compound; space group; case; theory; result; experiment
O3PbTi; P4/mbm; -; TPSS; theoretical smallest direct gap 1.669 eV; -
CNVW; I-4m2; -; DFT (PBEsol); "density 11.49 g/cm³; mean distance to the nearest neighbour 2.083 Å; lattice constant a 4.219 Å; lattice constant c 8.467 Å; mean distance from the V site to its 6 nearest neighbours 2.098 Å"; -
Al4InN6Y; Cm; -; DFT (PBEsol); formation energy -1.17 eV/atom; -
osbornite (NTi); -; -; DFT (PBEsol); "density of states within about 0.2 eV of the Fermi level 0.403 states/eV per atom; mean Fermi velocity 7.320 10⁵ m/s; shear modulus (Hill average) 201.5 GPa; Young's modulus (Hill average) 494.1 GPa; elastic constant C11 641.9 GPa; elastic constant C12 130.5 GPa"; shear modulus = 192 GPa (cubic), Young's modulus = 345 GPa, C11 = 631 GPa (cubic), C12 = 165 GPa (cubic)
GaIn2P3; Imm2; +1.5% [100] uniaxial strain; DFT-LDA; "hole mass (harmonic mean over directions) 0.149 m_e; energy relative to the unstrained cell 1.592 meV/atom; uniaxial stress, positive in tension 1.509 GPa"; -
Cl6SnTl2; Fm-3m; -3.6% biaxial (001) strain at constant perpendicular cell length; r2SCAN meta-GGA; theoretical band gap 2.73 eV; -
NbSi4Ti; F222; +1.6% [100] uniaxial strain; DFT (PBEsol); "longest distance from Si to its first shell of neighbours 3.237 Å; mean transverse strain -0.224 %"; -
MgIn2O4; Fd-3m; on the lattice of CdIn2O4; PET-OMat-S (machine-learned potential); lowest optical phonon at the zone centre (negative if imaginary) 83.05 cm⁻¹; -
AgAu3Pd4; C2/m; (100) plane strained biaxially by -1.5%; EAM (force field); "energy relative to the unstrained cell 3.391 meV/atom; mean in-plane stress, positive in tension -2.351 GPa"; -
Zn5S4Se; R3m; +1% uniaxial strain along [1-100]; DFT (PBEsol); "lattice constant c 46.90 Å; density 4.450 g/cm³; mean distance to the nearest neighbour 2.332 Å; shortest distance from Zn to its first shell of neighbours 2.317 Å; longest distance from Zn to its first shell of neighbours 2.439 Å; mean transverse strain -0.251 %"; -
ordered In1.5Al0.5O3; R3; (10-10) plane strained biaxially by +2.4%; DFT (PBE); volume 12.3 Å³/atom; -
alpha-quartz O2Si; -; P = 4.5 GPa; GW (G0W0@PBE); theoretical band gap 9.32 eV; O2Si (α-quartz, P3121) at ambient pressure: band gap = 8.9 eV
CsCl-type RuSc; -; P = 2 GPa; TPSS; volume 16.1 Å³/atom; RuSc (Pm-3m) at ambient pressure: volume = 16.43 Å³/atom (diffraction)
Al6Pt3Ti; Amm2; P = 5 GPa; DFT (PBEsol); volume 14.4 Å³/atom; -
ordered Sn0.25Ge0.75; P3m1; (11-20) plane strained biaxially by +1.5%; revPBE+D3(BJ); density of states within about 0.2 eV of the Fermi level 0.075 states/eV per atom; -
AlCuPt2; P4/mmm; -; DFT (PBE); "density of states within about 0.2 eV of the Fermi level 0.197 states/eV per atom; mean Fermi velocity 5.883 10⁵ m/s"; -